{"compound": "Ga3BNP3", "space_group": "Amm2", "method": "PBEsol", "remark": "without LO-TO splitting", "maximum zone-center phonon frequency (no LO-TO splitting) [cm^-1]": 734}
{"compound": "shcherbinaite (O5V2)", "system": "uniaxial strain ∥ [010]: +4.5%", "method": "HSE06", "remark": "doubtful: it relaxed to a cell whose proportions differ from the given one's by over 8%; without LO-TO splitting", "maximum zone-center phonon frequency (no LO-TO splitting) [cm^-1]": 1125, "expt.": "unstrained O5V2 (Pmmn): highest zone-centre phonon = 992 cm⁻¹ (Raman spectroscopy)"}